Calculated properties

crystal & symmetry & theory & result & lab value \\
\hline
SrPb3Te4 & Pm-3m & PET-OMAD-S (machine-learned potential) & incompressibility 35 GPa & - \\
C & Fd-3m & PBE & calculated smallest direct gap 5.588 eV & smallest direct gap = 7.3 eV (ultraviolet reflectance with Kramers-Kronig analysis) \\
SnAg$_{2}$Au & No. 187 & PET-OMat-S (machine-learned potential) & volume 20 Å3/atom & - \\
In$_{2}$NP & No. 156 & PBEsol & density ρ 5.662 g/cm³; average nearest-neighbor distance 2.266 Å; unit-cell parameter a 3.818 Å; c 6.378 Å; In-site bond distance averaged over the first neighbor shell 2.250 Å & - \\